Computed values

According to DFT (PBEsol), NiPdSi$_2$ (space group Pmc2$_1$) has a shear modulus of 75 GPa and a Young's modulus of 198 GPa.
At the DFT (r2SCAN) level, ScTi$_{63}$ (space group Fmm2) shows a shear modulus of 54 GPa and a Young's modulus of 140 GPa.
At the r2SCAN+rVV10 level, Mg3Al2Se6 (space group R-3m) shows a bulk modulus of 43 GPa.
At the DFT (r2SCAN) level, Hf2Co21B6 (space group Fm-3m) shows an energy of the cheapest swap of two unlike atoms of 0.34 eV.
According to DFT (r2SCAN), Mg$_3$Bi$_2$ (space group Ia$\bar{3}$) has a formation energy of -0.33 eV/atom. As measured, Mg3Bi2 (P-3m1) has a formation enthalpy of -0.2628 eV/atom.
According to DFT (r2SCAN), a neutral palladium monovacancy (V$_{\mathrm{Pd}}$) in Sc$_5$Pd$_2$Bi (space group I4/mcm) has a change of the net moment by a vacancy of 0.00 μB.
At the DFT (r2SCAN) level, Ti4GaSi7 (space group I-4m2) shows a shear modulus of 115 GPa and a Young's modulus of 269 GPa.
According to the study of a defect (r2SCAN, against HSE06's band edges), cobalt replacing silicon (Co$_{\mathrm{Si}}$) in monoclinic Cu$_2$SiS$_3$ has a defect's formation energy in mid-gap, under the growth that favours it of 0.92 eV.
According to hybrid DFT (HSE06), Be2PN3 (space group Cmc21) has a calculated band gap of 6.33 eV.
At the r2SCANh level, CaGeN$_2$ (space group P2$_1$2$_1$2$_1$) shows a net magnetic moment of 0.00 μB/atom.
At the DFT (r2SCAN) level, ZnGaAsS (space group R3m) shows a calculated band gap of 1.49 eV.
According to r2SCAN+rVV10, Ga2Te5 (space group I4/m) has a calculated band gap of 1.16 eV. Experiment gives Ga2Te5 (I4/m) a smallest direct gap of 1.36 eV (film, optical absorption corrected for scattering).
At the HSEsol level, chalcopyrite AgInTe$_2$ shows a calculated band gap of 0.96 eV. Experimentally, it has a band gap of 0.93 eV.
At the DFT (r2SCAN) level, Tm$_5$In$_3$ (space group P6$_3$/mcm) shows a volume of 27.6 Å³/atom.
At the r2SCAN+rVV10 level, ZnAlAsS (space group Pmn21) shows a density of 3.94 g/cm³, an energy above competing phases of 2 meV/atom and a cohesive energy of 3.68 eV/atom.
According to DFT (r2SCAN), the (010) facet of Mg$_2$Rh$_3$Zn (space group Cmmm) has a work function of 4.29 eV.